Simulation summary

MACE-MPA-0 (machine-learned potential) run on TiSiC2 (P6_3mc, no. 186) finished: cell volume per atom = 11.6 Å³ per atom
WC run on antifluorite sodium selenide (Fm-3m, no. 225) finished: cell volume per atom = 26.2 Å³ per atom; vs measured: volume = 26.31 Å³/atom (diffraction)
DFT-PBEsol run on B2NP (P3m1), +1% uniaxial strain along [1-100] finished: cell volume per atom = 8.8 Å³ per atom
Tersoff (force field) run on Si7C (Amm2, no. 38), -3.6% (001) biaxial strain finished: cell volume per atom = 16.3 Å³ per atom